Calculated properties

Task: estimate the r²SCAN+D4 result for rhombohedral SbTe (R-3m).
Answer: bulk elastic modulus 58 GPa

Q: What does r²SCAN+rVV10 give for hexagonal InGa3S4 (P6_3/mmc)?
A: The crystallographic density D_x is 4.10 g/cm³, the ΔE vs. competing phases is 27 meV atom⁻¹ and the energy of cohesion is 3.74 eV atom⁻¹.

Task: estimate the phonons alone in r²SCAN, at 300 K result for ZrGeSi (Cmcm) (spin-orbit: if heavy).
Answer: resistivity due to phonon scattering at 300 K, calculated with the r2SCAN functional and any correction for spin-orbit interaction 20.50 micro-ohm cm and electron λ_mfp (300 K, r2SCAN, any SOC correction applied) 15.2 nm

Q: What does r²SCAN give for a (100)-oriented surface of tetragonal BaSr2BiF4 (P4/mmm)?
A: The surface energy is 0.54 J m⁻².

Q: What does HSE06 give for rhombohedral HfZrN2 (R-3m)?
A: The computed band gap E_g is 0.00 eV.

Q: What does HSE06 give for trigonal LaZnSnH (P3m1) (temperature: 300)?
A: The lattice thermal conductivity along the c axis at 300 K (BTE, HSE06) is 4.31 W/(m K).

Q: What does r²SCAN+rVV10 give for a (110)-oriented surface of luzonite-type InGa3N4?
A: The surface energy is 2.01 J m⁻².

Q: What does r²SCAN+rVV10 give for triclinic CsAg3Hg2SnAs4Se12 (P1) (temperature: 300)?
A: The c-axis κ_lat at 300 K from first-principles Boltzmann transport (r²SCAN) is 0.24 W/(m K).

Q: What does r²SCAN give for PtAg (P-6m2)?
A: The net spin moment is 0.00 μB/atom.

Q: What does HSEsol give for Ga4SnS4 (Pa-3)?
A: The static dielectric constant ε_0 is 10.7.

Task: estimate the LDA result for rhombohedral Al2B3 (R-3m).
Answer: crystallographic density D_x 3.16 g/cm³, ΔE vs. competing phases 25 meV atom⁻¹ and total DOS at the Fermi energy 0.17 per eV per atom

Q: What does r²SCAN+rVV10 give for MgHg3Te4 (P-43m)?
A: The net spin moment is 0.00 μB/atom.

Task: estimate the r²SCAN+rVV10 result for hexagonal BaW6Te6 (P-6).
Answer: net spin moment 0.00 μB/atom

Q: What does AMSET without the carriers' screening of phonons (r²SCAN's bands fitted to HSE06's, with spin-orbit coupling) give for rhombohedral Ca7Ge2Bi2 (R-3m) (temperature: 900, bands: hse06, carriers: holes, doping: 19)?
A: The p-type carrier mobility at 900 K computed with AMSET is 1 cm²/(V s), the AMSET-calculated p-type mobility at 900 K along the axis with the second-highest mobility is 1 cm²/(V s), the POP share of the total hole scattering rate at 900 K (pure crystal) is 87 %, the hole POP scattering rate at 900 K (undoped crystal) is 386.1 per ps, the μ_h (p = 10¹⁹ cm⁻³, 900 K, AMSET) is 1 cm²/(V s) and the AMSET electrical conductivity at 900 K for a hole concentration of 10¹⁹ cm⁻³ is 2 S/cm.

Q: What does r²SCAN+U give for monoclinic NbMoO5 (Cm)?
A: The V/N is 13.9 A^3/atom.

Task: estimate the HSEsol result for rhombohedral MgSi4C4 (R-3m).
Answer: formation energy -0.22 eV atom⁻¹

Q: What does r²SCAN+rVV10 give for YAg3Se3 (P1)?
A: The formation energy is -0.83 eV atom⁻¹.

Task: estimate the GGA-PBEsol result for cubic Sc3BiN (Pm-3m).
Answer: crystallographic density D_x 6.75 g/cm³, ΔE vs. competing phases 93 meV atom⁻¹ and total DOS at the Fermi energy 0.79 per eV per atom

Task: estimate the Boltzmann equation in the hybrid HSE06 result for ilmenite-type MgGeO3 (R-3) (temperature: 300, grain: 20).
Answer: HSE06-BTE ⟨κ_l⟩ at 300 K 16.30 W/(m K), lowest directional lattice thermal conductivity at 300 K from the Boltzmann transport equation with HSE06 13.97 W/(m K), ratio of maximum to minimum directional lattice thermal conductivity at 300 K from the Boltzmann transport equation with HSE06 1.25, average phonon linewidth-to-frequency ratio at 300 K from the Boltzmann transport equation with HSE06 1.21 %, HSE06 BTE fraction of phonon thermal conductivity arising from intermode tunneling at 300 K 2.30 % and isotropically averaged κ_ph for 20 nm grains at 300 K at the HSE06 level 5.6 W/(m K)

Task: estimate the r²SCAN+D4 result for the (0001) surface of Zr4N4SeBr2 (R-3m).
Answer: valence band maximum below the vacuum level 6.02 eV

Task: estimate the r²SCAN+rVV10 with the gap of HSE06, with independent particles result for monoclinic Zn4Sb7AsO16 (Pm).
Answer: optical constant k of the film at 193 nm 1.13 and film refractive index at 193 nm 2.03

Q: What does r²SCAN give for rhombohedral V2Fe4GeSi (R-3m)?
A: The bulk elastic modulus is 192 GPa.

Task: estimate the Meep, on r²SCAN with the gap of HSE06 result for wolframite-type ScNbO4 (P2/c).
Answer: flat-lens zone efficiency at λ = 365 nm 77 %

Task: estimate the Boltzmann equation in the hybrid HSE06 result for triclinic Cs3NiO2(O2) (P-1) (temperature: 300).
Answer: average phonon linewidth-to-frequency ratio at 300 K from the Boltzmann transport equation with HSE06 8.88 %

Q: What does r²SCAN+rVV10 give for a (411)-oriented surface of tetragonal CdSb2 (I4_122)?
A: The surface energy is 0.56 J m⁻².

Task: estimate the r²SCAN result for monoclinic ZnGaNbWMoO8 (Cc).
Answer: bulk elastic modulus 210 GPa

Q: What does r²SCAN give for the (10-12) surface of AgScSe2 (P-3m1)?
A: The valence band maximum below the vacuum level is 5.72 eV.

Task: estimate the r²SCAN's bands fitted to HSE06's (with spin-orbit coupling) result for GaSbTe (Pnma) (temperature: 600, bands: hse06, carriers: electrons, doping: 19).
Answer: bandgap of the input band structure (HSE06 with SOC) 0.79 eV

Task: estimate the Boltzmann equation in r²SCAN+rVV10 result for trigonal LiGa3SnP4 (P3m1) (temperature: 300).
Answer: lattice thermal conductivity (κ_xx + κ_yy + κ_zz)/3 at 300 K (r2SCAN, BTE) 17.22 W/(m K), lowest directional κ_L at 300 K (r2SCAN+vdW) 4.97 W/(m K), κ_lat anisotropy (most conductive over least conductive direction) at T = 300 K in r2SCAN with a dispersion correction 4.7, mean relative phonon linewidth at 300 K (dispersion-corrected r2SCAN) 2.4 % and fraction of the phonon thermal conductivity carried by interband tunneling at 300 K (r2SCAN BTE) 0.54 %

Q: What does r²SCAN give for orthorhombic Ba3BN3 (Pmma)?
A: The crystallographic density D_x is 5.23 g/cm³ and the energy of cohesion is 4.82 eV atom⁻¹.

Task: estimate the r²SCAN+rVV10 result for a (213)-oriented surface of tetragonal Li2MgSnTe4 (I-4).
Answer: surface energy 0.49 J m⁻²

Q: What does GGA-PBEsol give for monoclinic AgO (C2/c)?
A: The V/N is 14.7 A^3/atom.
As measured, AgO (C2/c) has a volume of 13.33 Å³/atom (diffraction).